Computed values

1. Ti₄IrAg in P4/mmm: PET-OMat-S (machine-learned potential) (remark: without LO-TO splitting) highest zone-center phonon frequency 332 cm⁻¹
2. Au₂MgSiO₄ in C2/m: MACE-MPA-0+D3(BJ) (machine-learned potential) (remark: without LO-TO splitting) highest zone-center phonon frequency 650 cm⁻¹
3. Ti5Rh4Al in P4/mmm: MACE-MPA-0 (machine-learned potential) (remark: without LO-TO splitting) highest zone-center phonon frequency 321 cm⁻¹
4. VGeSb in I4mm, at the lattice parameters of VGeAs: N12 (remark: without LO-TO splitting) highest zone-center phonon frequency 305 cm⁻¹
5. Au4Al3 in I4/mmm, +1.8% shear strain between [110] and [001]: EAM (force field) (remark: doubtful: it relaxed to a cell whose proportions differ from the given one's by over 8%; without LO-TO splitting) highest zone-center phonon frequency 218 cm⁻¹
6. Na2AgCuTe2 in P-6m2: GGA-PBEsol (remark: without LO-TO splitting) highest zone-center phonon frequency 186 cm⁻¹
7. ScSbO4 in Cmmm: PET-OMAD-S (machine-learned potential) (remark: without LO-TO splitting) highest zone-center phonon frequency 735 cm⁻¹
8. ordered Sr₂As₀.₅P₀.₅ in Cmcm: PET-OMAD-S (machine-learned potential) (remark: without LO-TO splitting) highest zone-center phonon frequency 215 cm⁻¹
9. SrTiP2O8 in P-3: GGA-PBEsol (remark: without LO-TO splitting) highest zone-center phonon frequency 1171 cm⁻¹
10. Ru₃Cu₂Al₅ in P4/mmm: MACE-MPA-0 (machine-learned potential) (remark: without LO-TO splitting) highest zone-center phonon frequency 330 cm⁻¹
11. diarsenic trioxide (As₂O₃) in Fdd2: r²SCAN (remark: without LO-TO splitting) highest zone-center phonon frequency 823 cm⁻¹ [experiment: As2O3 (P21/c): highest zone-centre phonon = 814 cm⁻¹ (Raman)]
12. Cu₂CdSiSSe₃ in Cm, under uniaxial strain of -0.8% in the [100] direction: HSE (remark: without LO-TO splitting) highest zone-center phonon frequency 480 cm⁻¹
13. Nb₃Mo₄Cu in I4/mmm: GGA-PBEsol (remark: without LO-TO splitting) highest zone-center phonon frequency 253 cm⁻¹
14. YScIn₂N₄ in P4mm: HISS (remark: without LO-TO splitting) highest zone-center phonon frequency 668 cm⁻¹
15. Ni₂CuSn in I4/mmm, +2% isotropic strain within the (001) plane: LDA (remark: without LO-TO splitting) highest zone-center phonon frequency 248 cm⁻¹
16. W3Ga in Pm-3n: PET-OMAD-S (machine-learned potential) (remark: without LO-TO splitting) highest zone-center phonon frequency 242 cm⁻¹
17. AlBNAs in Pmm2: HSE (remark: without LO-TO splitting) highest zone-center phonon frequency 878 cm⁻¹
18. ScInS2 in P63/mmc, -1.5% biaxial strain in the (0001) plane: GGA-PBEsol (remark: without LO-TO splitting) highest zone-center phonon frequency 372 cm⁻¹
19. TiZn2 in P-62m: GGA-PBEsol (remark: without LO-TO splitting) highest zone-center phonon frequency 271 cm⁻¹
20. WAs2 in C2/m, +3% uniaxial strain along [010], other dimensions held: GGA-PBEsol (remark: without LO-TO splitting) highest zone-center phonon frequency 284 cm⁻¹
21. BaIrCuZn in R3m: MACE-MPA-0 (machine-learned potential) (remark: without LO-TO splitting) highest zone-center phonon frequency 200 cm⁻¹
22. TiAg₂Sb in P4/mmm: HISS (remark: without LO-TO splitting) highest zone-center phonon frequency 230 cm⁻¹
23. CdGe₂As₂ in R3̄m: rVV10 (remark: without LO-TO splitting) highest zone-center phonon frequency 192 cm⁻¹
24. SnCdTe₂ in P3m1, +3% isotropic strain within the (0001) plane: vdW-DF3-opt2 (remark: without LO-TO splitting) highest zone-center phonon frequency 165 cm⁻¹
25. Ba4AsTe2I in I4/mmm, on the lattice of Ba4SbTe2I: GGA-PBEsol (remark: without LO-TO splitting) highest zone-center phonon frequency 145 cm⁻¹
26. PtAg3 in Pm-3m, -1% biaxial strain in the (111) plane: GGA-PBEsol (remark: without LO-TO splitting) highest zone-center phonon frequency 195 cm⁻¹
27. Rb₂MgH₄ in I4/mmm, at the lattice parameters of Cs₂MgH₄: GGA-PBEsol (remark: without LO-TO splitting) highest zone-center phonon frequency 951 cm⁻¹
28. YNi₄Si in Cmmm: r²SCAN (remark: without LO-TO splitting) highest zone-center phonon frequency 388 cm⁻¹
29. ordered In₀.₇₅Al₀.₂₅P₀.₇₅Sb₀.₂₅ in Pmm2, at the lattice parameters of In₃AlAs₃Sb: HSE (remark: without LO-TO splitting) highest zone-center phonon frequency 347 cm⁻¹
30. IrPSe in P2₁3: GGA-PBEsol (remark: without LO-TO splitting) highest zone-center phonon frequency 423 cm⁻¹
31. HfRuRhGa in F4̄3m: LDA (remark: without LO-TO splitting) highest zone-center phonon frequency 218 cm⁻¹
32. Sc₂AlN₃ in Immm: PET-OMAD-S (machine-learned potential) (remark: without LO-TO splitting) highest zone-center phonon frequency 630 cm⁻¹